Calculated properties

DFT-r2SCAN run on Bi₈O₈Te₃S (P4/mmm) finished: cell volume per atom = 20 Å^3/atom
DFT-PBEsol run on yttrium manganese carbide (YMnC₂) (Cmcm), parallel spin configuration finished: cell volume per atom = 12 Å^3/atom
PET-MAD-S 1.6 (machine-learned potential) run on K2LiBi (Cmcm) finished: cell volume per atom = 38 Å^3/atom
rVV10 run on C₁₀H₉NO₂ (P2₁), pressurized to 1 GPa finished: cell volume per atom = 9 Å^3/atom [expt.: C10H9NO2 (P21) at ambient pressure: volume 9.85 Å³/atom (294 K, diffraction)]
DFT-r2SCAN run on MoFe2B4 (Immm), -2% biaxial strain in the (001) plane finished: cell volume per atom = 8 Å^3/atom [expt.: unstrained MoFe2B4 (Immm): volume 8.47 Å³/atom (diffraction)]
GFN1-xTB (tight binding) run on B₄N₂PAs (Cm) (remark: doubtful: it relaxed to a cell whose proportions differ from the given one's by over 8%) finished: cell volume per atom = 10 Å^3/atom
r2SCAN+rVV10 run on MgIn2SiO6 (R-3) finished: cell volume per atom = 10 Å^3/atom
DFT-HSE06 run on copper niobium oxide (CuNb₁₃O₃₃) (C2/m) finished: cell volume per atom = 14 Å^3/atom [expt.: volume 14.04 Å³/atom (294 K, diffraction)]